Simulation summary

[DFT-HSE06] Cs2PbTe2 in Ibam: ΔHf = -0.90 eV per atom
[PBEsol+D3(BJ)] PbCd2Se2Te in Immm (remark: doubtful: it includes the strain energy of another functional's geometry): ΔHf = -0.35 eV per atom
[DFT-r2SCAN] CrFe2Rh in I4/mmm (remark: doubtful): incompressibility = 163 GPa
[DFT-PBEsol] RuCo2CuAl4 in I4/mmm, (001)-plane biaxial strain: +1.5%: volume per atom = 12.3 Å³/atom
[DFT-PBEsol] Ni2Cu3Au3 in P2/m, at the lattice parameters of Pt2Cu3Au3: net magnetization = 0.06 μB per atom
[DFT-HSE06] B2 cesium bromide, (110)-plane biaxial strain: -0.8%: density = 4.307 g/cc, mean nearest-neighbour distance = 3.746 Å, minimum first-shell distance around Cs = 3.746 Å, maximum first-shell bond length around cesium = 3.781 Å, (110) out-of-plane strain = 0.598 %; vs experimental value: unstrained CsBr (Pm-3m): density 4.4322 g/cm³ (300 K)
[PET-OMat-S (machine-learned potential)] molybdenum monoarsenide (MoAs) in P63/mmc: incompressibility = 170 GPa
[DFT-r2SCAN] Hf6Ga2Si in P4/mmm: volume per atom = 21.2 Å³/atom
[DFT-r2SCAN] ZnMnAsO in P4/nmm, parallel spin alignment: volume per atom = 18.0 Å³/atom
[MACE-MPA-0 (machine-learned potential)] Sr3MnN3 in Cmcm: volume per atom = 18.1 Å³/atom
[DFT-HSE06] Mg2ScHg in I4/mmm: density of states N(E) averaged over approximately EF ± 0.2 eV = 0.280 states/eV per atom
[DFT-HSE06] Sc6Bi2SbTe3 in C2/m, (001)-plane biaxial strain: -3%: density of states N(E) averaged over approximately EF ± 0.4 eV = 0.429 states/eV per atom, E_strain = 15.01 meV per atom, mean biaxial stress (tension positive) = -3.103 GPa
[WC] Ta2CrMn3 in R-3m, 120° magnetic order: largest local magnetic moment (spin contribution) = 0.026 Bohr magnetons
[DFT-PBEsol] TiTaFeCo in F-43m: density of states N(E) averaged over approximately EF ± 0.2 eV = 0.842 states/eV per atom, mean Fermi velocity ⟨vF⟩ = 3.186 10⁵ m/s, spin polarization around the Fermi energy = 41.61 %, G_VRH = 71.20 GPa, VRH Young's modulus = 192.3 GPa, C11 = 313.4 GPa
[DFT-PBEsol] MnFe2Pt9 in P4/mmm (remark: not the ground state): softest optical mode frequency at q = 0 (negative if unstable) = 65.13 cm⁻¹
[r²SCAN+D3(BJ)] C5H6O2 in P21/c, P = 4.5 GPa: maximum first-shell bond length around carbon = 1.452 Å, ΔV/V = -16.83 %
[r²SCAN+D3(BJ)-ATM] Si2HCl5 in P21/c: volume per atom = 26.4 Å³/atom
[DFT-r2SCAN] RuFe3Zn4 in P4/mmm: density of states N(E) averaged over approximately EF ± 0.2 eV = 0.521 states/eV per atom, spin polarization around the Fermi energy = -49.93 %, largest local magnetic moment (spin contribution) = 2.846 Bohr magnetons
[DFT-HSE06] scheelite strontium tungstate in I41/a, ε = +3% along [110], all other strain components zero: mean nearest-neighbour distance = 1.922 Å, minimum first-shell distance around O = 1.787 Å, maximum first-shell bond length around oxygen = 1.788 Å
[PET-OMat-S (machine-learned potential)] Ba2Mg3Sb2O2 in I4/mmm (remark: without LO-TO splitting): highest optical phonon frequency at Γ = 343 cm⁻¹
[DFT-HSE06] Y2TiMoCSi2 in P1: calculated band gap = 0.00 eV
[DFT-PBEsol] TiMn2Ga in P4/mmm (remark: doubtful): μ_orb of the most magnetic element = 0.022 Bohr magnetons
[DFT-HSE06] silver bismuth selenide (AgBiSe2) in R3m: calculated band gap = 1.66 eV; vs experimental value: AgBiSe2 (P-3m1): band gap 0.6 eV (at an unstated temperature)
[vdW-DF-cx] yttrium oxytelluride (Y2O2Te) in I4/mmm, (110)-plane biaxial strain: -1% (remark: doubtful): effective mass of electrons = 2.13 m_e